First-principles data

crystal, symmetry, system, functional, remark, mean atomic volume [Å3/atom], experiment
Zr2TiS4Se2, Cm, -, rev-vdW-DF2, -, 22.2, -
Pt2Cu3Au3, Pm, "ordering with Pm symmetry, 43% of pairs unlike", EAM (force field), -, 14.7, -
Co3Cu2AgSb6, R-3, -, r2SCAN, -, 18.6, -
C4H4N8O2, P21/c, [001] axis strained uniaxially by +2.4%, MACE-MPA-0+D3(BJ) (machine-learned potential), -, 11.1, "unstrained C4H4N8O2 (P21/c): volume 10.03 Å³/atom (153 K, diffraction)"
Ba2V2O5, P4/mmm, -, PET-OMat-S (machine-learned potential), -, 15.0, -
Mo2SSe3, P3m1, -, GFN1-xTB (tight binding), doubtful: it relaxed to a cell whose proportions differ from the given one's by over 8%, 19.6, -
Hf2Te3OCl4, Cm, -, HSE06+D3, -, 26.3, -
YAgO3, R-3c, -, MACE-MPA-0 (machine-learned potential), -, 13.0, -
AlO, P41212, -, MACE-MPA-0+D3(BJ) (machine-learned potential), -, 15.1, -
GdRu2GeSi, I4mm, -, SevenNet-0 (machine-learned potential), -, 17.7, -
CsNa2VSe4, I-42m, -, PET-MAD-S 1.6+D3(BJ) (machine-learned potential), -, 30.8, -
Ce2NOCl, P21/m, -, PBEsol, -, 18.6, -
CdCu4In, F-43m, -, PBEsol, -, 14.3, -
C10H2I2O2S2, P21/c, -, rVV10, -, 15.9, "volume 16.37 Å³/atom (93 K, diffraction)"
Sc2Cu6Ge, C2/m, [100] axis strained uniaxially by -1.5%, MACE-MPA-0 (machine-learned potential), -, 14.7, -
W4PtGaS8, F-43m, -, LDA, -, 17.6, -
Mn5Cr, Cmmm, -, PBEsol, -, 10.6, -
La6GeSb2, Amm2, -, r2SCAN+D3(BJ), -, 31.3, -
Ga3AlPAs3, Pmm2, [100] axis strained uniaxially by +3%, r2SCAN, -, 22.5, -
bcc Ta, -, -, OFR2, -, 17.8, volume 18.06 Å³/atom (diffraction)
CuFe2Se4, C2/m, -, PBEsol, -, 16.2, -
C6H4S4, P21/c, at a pressure of 1.5 GPa, rVV10, -, 12.6, "C6H4S4 (P21/c) at ambient pressure: volume 13.96 Å³/atom (150 K, diffraction)"
Ni2AuSn4, R-3m, (11-20) plane strained biaxially by +3.6%, PBEsol, -, 20.1, -
Cs4IrS4, C2/m, [100] axis strained uniaxially by +3%, PET-OMat-S+D3(BJ) (machine-learned potential), not the ground state, 35.1, -